DFT results

DFT-PBEsol predicts that La2PtPdAsP [Cm] has a formation enthalpy of -1.33 eV atom⁻¹.

DFT-PBEsol gives tetragonal SnGeSi$_{5}$C [No. 82] an elastic constant C$_{44}$ of 82.24 GPa, a highest zone-center phonon frequency of the computed cell of 712.1 cm⁻¹, a mixing energy relative to Ge$_{2}$Si$_{5}$C and Sn$_{2}$Si$_{5}$C in the I$\bar{4}$ structure of -17.70 meV/atom, an isotropic Poisson ratio (VRH) of 0.233, an isotropic aggregate V$_{P}$ of 6.966 km/s and a polycrystalline transverse sound velocity of 4.108 km/s.

DFT (LDA) gives a bromine-on-selenium substitution (BrSe) (site 3 of 5) in trigonal Hf$_{2}$Sn$_{2}$S$_{3}$Se$_{5}$ [No. 156] (1 of 15 replaced) (remark: doubtful: it includes the strain energy of another functional's geometry) a substitution energy of -0.47 eV.

MS-PBEl gives Mg2YAg [F-43m] an average DOS within approximately ±0.4 eV of the Fermi level of 0.583 states/eV per atom.

DFT-HSE06 predicts that a cadmium-on-zinc substitution (CdZn) in cubic ordered Mg$_{0.25}$Zn$_{0.75}$S [No. 215] (1 of 12 replaced) has a calculated largest eigenvalue gap in the neighborhood of the Fermi level of 3.410 eV and a calculated E$_{LUMO}$ − E$_{HOMO}$ of 3.410 eV. When Mg0.25Zn0.75S (alloy, P63mc) is measured, the band gap is 3.95 eV (film, 300 K, optical transmission).

DFT-HSE06 gives a nitrogen-on-oxygen substitution (NO) (site 1 of 4) in orthorhombic ordered Mg$_{0.25}$Zn$_{0.75}$O [No. 26] (doped with 12.5% nitrogen) a calculated E$_{LUMO}$ − E$_{HOMO}$ of 0.000 eV.

PET-OMat-S (machine-learned potential) gives monoclinic Ti$_{6}$C$_{3}$N$_{2}$ [No. 12] a lowest optical phonon frequency at Γ (imaginary shown as negative) of 246.6 cm⁻¹.

DFT-r2SCAN predicts that a (11$\bar{2}$0)-oriented hexagonal VW$_{2}$CN$_{2}$ surface [No. 187] (5.7 Å thick film) has an average DOS within approximately ±0.2 eV of the Fermi level of 0.510 states/eV per atom.

rMS-RPBEl gives a neutral yttrium-on-palladium antisite (YPd) (site 4 of 5) in tetragonal Y$_{3}$TaPd$_{12}$ [No. 123] (32-site supercell) an average DOS within approximately ±0.4 eV of the Fermi level of 0.263 states/eV per atom.

PET-OMat-S (machine-learned potential) predicts that an arsenic-on-phosphorus substitution (AsP) in rhombohedral KNa$_{2}$Au$_{3}$P$_{2}$ [No. 166] (1 of 16 replaced) has a substitution energy of 0.07 eV.

DFT-PBEsol gives a (10$\bar{1}$0)-oriented trigonal UBi$_{2}$O$_{6}$ surface [No. 164] (10.0 Å thick film) a VBM depth below vacuum of 6.13 eV.

BEEF-vdW predicts that the (100) surface of PtIn5 [I4/mcm] (10.5 Å film) has an average DOS within approximately ±0.2 eV of the Fermi level of 0.550 states/eV per atom.

SevenNet-0 (machine-learned potential) gives orthorhombic Hf$_{5}$ZrMnZn$_{5}$ [No. 44] a bulk modulus B of 115 GPa.

MACE-MPA-0 (machine-learned potential) gives a neutral platinum-site vacancy (VPt) in monoclinic Nb$_{2}$PtSi$_{2}$ [No. 12] (30-atom supercell, referenced to the pure elements) a ΔE$_{f}$ of 1.50 eV.

DFT-r2SCAN gives Ni substituting for Fe in Sr3Fe2GaO9 [P-3m1] (1 in 6) an average DOS within approximately ±0.4 eV of the Fermi level of 0.172 states/eV per atom, a DOS spin polarization near E$_{F}$ of 29.44 %, a total spin moment m$_{s}$ of the cell of 17 Bohr magnetons and a maximum site-projected spin moment of 2.817 Bohr magnetons.

r2SCAN+D3(BJ) predicts that monoclinic ordered W$_{0.2}$Mo$_{0.8}$Se$_{2}$ [No. 8] has a length of lattice vector a of 13.14 Å, a b of 3.303 Å and a lattice constant c of 14.85 Å.

DFT-r2SCAN predicts that a vanadium-on-nickel substitution in ilmenite-type nickel titanate (1 of 8 replaced) has a total spin moment m$_{s}$ of the cell of 17 Bohr magnetons and a maximum site-projected spin moment of 2.307 Bohr magnetons.

vdW-DF-cx gives FeCoSi [Pnma] an average DOS within approximately ±0.4 eV of the Fermi level of 0.995 states/eV per atom, a DOS spin polarization near E$_{F}$ of -40.74 % and a maximum site-projected spin moment of 1.944 Bohr magnetons.

DFT-HSE06 gives a neutral missing gold atom (VAu) in Mn2AuN [R-3m] (28-atom cell) an average DOS within approximately ±0.4 eV of the Fermi level of 0.301 states/eV per atom, a DOS spin polarization near E$_{F}$ of 37.26 %, a total spin moment m$_{s}$ of the cell of 57.92 Bohr magnetons and a maximum site-projected spin moment of 3.974 Bohr magnetons.

DFT-PBEsol predicts that a (110)-oriented cubic ZrPdNiSn surface [No. 216] (6.8 Å thick film) has a specific surface energy of 1.54 J m⁻².

optB88-vdW predicts that hexagonal MgScGa [No. 194] (remark: doubtful: it includes the strain energy of another functional's geometry) has a formation enthalpy of -0.44 eV atom⁻¹.

vdW-DF3-opt2 predicts that the (100) surface of LaRhPdGa2 [P4/nmm] (6.5 Å film) (remark: doubtful: it includes the strain energy of another functional's geometry) has a specific surface energy of 1.39 J m⁻².

HSE06+D3(BJ) predicts that monoclinic PbMn$_{2}$I$_{6}$ [No. 12] has a calculated largest eigenvalue gap in the neighborhood of the Fermi level of 3.359 eV, a calculated E$_{LUMO}$ − E$_{HOMO}$ of 3.359 eV and a maximum site-projected spin moment of 4.549 Bohr magnetons.

LDA (VWN) predicts that tetragonal Sr$_{2}$CuSb [No. 139] has a calculated VBM–CBM gap of 0.28 eV.